cristobalite-type boron orthophosphate, structure from r2SCAN relaxation by B3LYP => calculated band gap E$_{g}$ 9.78 eV
Heusler AlHfNi$_{2}$ by vdW-DF-cx => net magnetization 0.00 Bohr magnetons per atom
orthorhombic GeS [Pnma] by DFT (r2SCAN) => enthalpy of formation -0.26 eV per atom [measured: formation enthalpy = -69 kJ/mol, or -0.358 eV/atom (orthorhombic)]
AgTe [Pnma] by vdW-DF3-opt2 => a 19.910 Å, unit-cell parameter b 8.936 Å, lattice constant c 4.645 Å [measured: a = 20.1, b = 8.882, c = 4.614 Å (diffraction, on the paper's own axes)]
wulfenite (lead molybdenum oxide) by DFT (r2SCAN) => enthalpy of formation -1.98 eV per atom [measured: formation enthalpy = -1051.9 kJ/mol (wulfenite, 298.15 K)]
T′-neodymium copper oxide [I4/mmm] by AM05 (remark: 4f moments left out) => spin moment at the Cu site 0.00 μ_B [measured: ordered moment = 0.4 μB (single crystal, for Cu, 78 K, neutron diffraction)]
SmAlO3 [Pnma] by r2SCAN+D4 => a 5.276 Å, unit-cell parameter b 7.451 Å, lattice constant c 5.274 Å [measured: a = 5.29, b = 7.474, c = 5.291 Å (diffraction, on the paper's own axes)]
AlPd$_{2}$ [Pnma] by revPBE+D3 => average volume per atom 13.9 Å3/atom
ZnCs2Ge3Te8 [P2_12_12_1, #19] by DFT (PBEsol) => a 8.145 Å, unit-cell parameter b 12.887 Å, lattice constant c 18.644 Å [measured: a = 8.134, b = 13.114, c = 18.826 Å (293 K, diffraction, on the paper's own axes)]
Sr2CdGe2OS6 [P-421m] by r2SCAN+D4 => a 9.621 Å, lattice constant c 6.215 Å [measured: a = 9.608 Å (tetragonal)]
monoclinic gallium monotelluride by vdW-DF-cx => a 17.222 Å, unit-cell parameter b 4.102 Å, lattice constant c 10.406 Å, angle β between lattice vectors a and c 103.35 deg [measured: a = 17.404, b = 4.077, c = 10.456 Å (on the paper's own axes)]
CuNb3O8 [P21/c], on the r2SCAN structure by HSE06 with spin-orbit coupling => calculated minimum direct band gap 1.84 eV [measured: smallest direct gap = 1.45 eV (powder, optical absorption edge)]
L21 MnRu$_{2}$Si by BLYP => spin moment at the Mn site 2.99 μ_B
rock-salt strontium monotelluride by LAK => bulk modulus 36 GPa [measured: bulk modulus = 39.5 GPa (powder)]
Co$_{3}$Nb [P6$_{3}$mc] by r2SCAN+rVV10 => a 4.703 Å, lattice constant c 15.560 Å
o-Fe$_{7}$C$_{3}$ [Pnma] by HSE06+D3 => bulk modulus 186 GPa [measured: Fe7C3 (phase not stated): bulk modulus = 186 GPa (300 K, ferromagnetic, powder X-ray diffraction)]